At the r²SCAN+rVV10 level, ZnBeTe2 (I-42d) shows a volume of 25.1 Å³/atom.
At the r2SCAN level, a chemically disordered alloy of Zr0.75Ti0.25Si (Pnma, No. 62) shows a volume of 17.0 Å³/atom.
According to r²SCAN+rVV10, As2GaIn (I-42d, No. 122) has a volume of 25.1 Å³/atom.
At the r2SCAN level, a chemically disordered alloy of Nb3Te0.5Pt0.5 (Pm-3n, No. 223) shows a volume of 17.8 Å³/atom.
According to r2SCAN, BiO3Y (Pnma, No. 62) has a volume of 15.1 Å³/atom.
According to r²SCAN+U, MnNb3O6 (C2/m) has a volume of 11.8 Å³/atom. In the lab, MnNb3O6 (Immm) shows a volume of 11.77 Å³/atom (298 K, diffraction).
At the r²SCAN+rVV10 level, C9H6DyN3O7 (P-1, No. 2) shows a volume of 10.1 Å³/atom.
At the r2SCAN level, FeO6RuSn (P42nm, No. 102) shows a volume of 11.0 Å³/atom.
According to r2SCAN, a chemically disordered alloy of Si2.625Fe0.375N4 (P63/m, No. 176) has a volume of 10.7 Å³/atom.
According to r2SCAN, a chemically disordered alloy of Rh0.25Hf0.75Sn (P213, No. 198) has a volume of 21.2 Å³/atom.
At the r2SCAN level, Ba6O8Zr (Fm-3m, No. 225) shows a volume of 20.9 Å³/atom.
According to r²SCAN+U, CoO6OsSr2 (P-1, No. 2) has a volume of 12.3 Å³/atom.
At the r2SCAN level, a chemically disordered alloy of Sc0.233Mg0.767S (Fm-3m, No. 225) shows a volume of 17.7 Å³/atom.
According to r2SCAN, MnCN2 (R-3m) has a volume of 11.4 Å³/atom.
According to r²SCAN+U, CaCrO3 (Pnma) has a volume of 10.5 Å³/atom.
According to r2SCAN, MAX-phase InNZr2 has a volume of 17.5 Å³/atom.
At the r²SCAN+rVV10 level, a random alloy of Bi2Sb2GeTe7 (P-3m1) shows a volume of 32.7 Å³/atom.
At the r²SCAN+rVV10 level, AlPSSe3 (P1, No. 1) shows a volume of 24.9 Å³/atom.
According to r2SCAN, Ba2CaN4W (Fddd, No. 70) has a volume of 18.3 Å³/atom. Experimentally, it has a volume of 18.27 Å³/atom (293 K, diffraction).
At the r2SCAN level, SrV4O8 (C2/m) shows a volume of 13.3 Å³/atom.
According to r2SCAN, CuO6Y3 (P-1, No. 2) has a volume of 12.9 Å³/atom.
According to r²SCAN+rVV10, a chemically disordered alloy of Bi4Te2.25Se0.75 (R-3m, No. 166) has a volume of 33.9 Å³/atom.
According to r²SCAN+rVV10, Y2SiAt2 (R-3m) has a volume of 33.7 Å³/atom.
According to r2SCAN, a random alloy of Ru0.5Ag0.5 (P63/mmc) has a volume of 15.4 Å³/atom.
According to r²SCAN+rVV10, C9H6EuN3O7 (P-1) has a volume of 10.3 Å³/atom.
At the r²SCAN+rVV10 level, 2H-MoSe2 shows a volume of 20.9 Å³/atom.
At the r²SCAN+rVV10 level, chalcopyrite AgInTe2 shows a volume of 33.4 Å³/atom. As measured, AgInTe2 (I-42d) has a volume of 33.02 Å³/atom (diffraction).
According to r²SCAN+U+rVV10, BrClO2V2 (Pmm2, No. 25) has a volume of 17.2 Å³/atom.
At the r2SCAN level, Hf2S3 (Cc) shows a volume of 19.9 Å³/atom.
According to r²SCAN+rVV10, Ca3MgI8 (R-3m) has a volume of 39.0 Å³/atom.
At the r2SCAN level, a chemically disordered alloy of SrHf0.5Sn0.5O3 (I4/mcm, No. 140) (remark: The cell didn't keep the structure that is given, since the atoms of one kind of site moved 0.32 Å together, so its values are those of a distorted form) shows a volume of 13.5 Å³/atom.
According to r²SCAN+rVV10, a chemically disordered alloy of GaSb0.111As0.889 (F-43m, No. 216) has a volume of 23.1 Å³/atom.